Li5AlSe4 (P21/m): theory against experiment

Band gap: calculated: r²SCAN 3.50 eV; GGA-PBE 2.85 eV | lab: 3.65 eV (monoclinic Li5GaS4-type, powder, diffuse reflectance spectroscopy)